Calculated properties

Ca$_{3}$GeS$_{4}$ in Pmn2$_{1}$ by HSE06 hybrid DFT -> atomic volume 23 A^3/atom
IrGe in Pnma by r2SCAN meta-GGA -> atomic volume 16 A^3/atom [measured: volume = 15.37 Å³/atom (diffraction)]
CuMo$_{2}$O$_{6}$ in P$\bar{1}$ by r2SCAN meta-GGA -> atomic volume 14 A^3/atom
MoAs$_{2}$Se in P$\bar{1}$ by HSE06+D3 -> atomic volume 20 A^3/atom
Li$_{5}$CuS$_{3}$ in Imm2 by HSE06 hybrid DFT -> atomic volume 15 A^3/atom
Ba$_{3}$SiTe$_{3}$Se$_{2}$ in P42$_{1}$2 by SCAN -> atomic volume 35 A^3/atom
TaCo$_{3}$ in P6$_{3}$/mmc by r2SCAN meta-GGA -> atomic volume 12 A^3/atom [measured: TaCo3 (Pm-3m): volume = 12.36 Å³/atom (diffraction)]
Pb3Ir3O11 in Pn-3 by r2SCAN meta-GGA -> atomic volume 13 A^3/atom
Pt$_{5}$Ga$_{3}$ in Pmmm by r2SCAN meta-GGA -> atomic volume 15 A^3/atom [measured: Pt5Ga3 (Cmmm): volume = 14.74 Å³/atom (diffraction)]
Be$_{3}$Ta$_{2}$N$_{4}$ in P6$_{3}$/mmc by r2SCAN meta-GGA -> atomic volume 9 A^3/atom
La$_{5}$Zn$_{3}$P$_{3}$O$_{5}$Br$_{2}$ in P4/nmm by r2SCAN meta-GGA -> atomic volume 20 A^3/atom
PtSi$_{2}$ in Pa$\bar{3}$ by r2SCAN meta-GGA -> atomic volume 17 A^3/atom
LaAlN$_{2}$ in P2$_{1}$/c by r2SCAN meta-GGA -> atomic volume 15 A^3/atom
LaAlTeO$_{6}$ in P$\bar{3}$1c by r²SCAN+rVV10 -> atomic volume 13 A^3/atom
CsCo$_{8}$Ni$_{12}$N$_{4}$ in P4/mmm by r2SCAN meta-GGA -> atomic volume 14 A^3/atom
BiCuO$_{2}$ in P2/c by r²SCAN+U+rVV10 -> atomic volume 18 A^3/atom
Mg$_{11}$InSe$_{4}$S$_{8}$ in P1 by r²SCANh -> atomic volume 24 A^3/atom
Pd2Sc2O7 in Fd-3m by r2SCAN meta-GGA -> atomic volume 11 A^3/atom
Ni$_{12}$Zn$_{9}$Sn$_{2}$Ge in P$\bar{3}$m1 by r2SCAN meta-GGA -> atomic volume 12 A^3/atom
orthorhombic lanthanum yttrium oxide by HSE06 hybrid DFT -> atomic volume 15 A^3/atom
Ti3Si2N6 in R-3m by r2SCAN meta-GGA -> atomic volume 10 A^3/atom
Ge3B7As3N7 in P-3 by r2SCAN meta-GGA -> atomic volume 14 A^3/atom
NaNb$_{8}$In in P4mm by r²SCAN+rVV10 -> atomic volume 20 A^3/atom
Ir$_{2}$BeSi in Fm$\bar{3}$m by BEEF-vdW -> atomic volume 12 A^3/atom
MoO3 in R3c by r2SCAN meta-GGA -> atomic volume 13 A^3/atom [measured: MoO3 (Pnma): volume = 12.68 Å³/atom (diffraction)]
Zn$_{3}$MoN$_{4}$ in Pmn2$_{1}$ by HSE06 hybrid DFT -> atomic volume 12 A^3/atom [measured: volume = 12.33 Å³/atom (295 K, diffraction)]
SrY$_{2}$Al$_{2}$Ge$_{2}$Te$_{3}$ in Cm by r²SCAN+rVV10 -> atomic volume 28 A^3/atom
HfNbO4 in P-1 by r2SCAN meta-GGA -> atomic volume 11 A^3/atom
LiAgZn4Al2O8 in P2_1, #4 by r2SCAN meta-GGA -> atomic volume 12 A^3/atom
ScPaHf$_{23}$Si$_{7}$O$_{64}$ in P1 by r2SCAN meta-GGA -> atomic volume 11 A^3/atom
Ti$_{2}$SiTe$_{2}$ in R$\bar{3}$m by r²SCAN+rVV10 -> atomic volume 22 A^3/atom
Ru$_{5}$Os$_{3}$PdPt in R3m by HSE06+D3 -> atomic volume 13 A^3/atom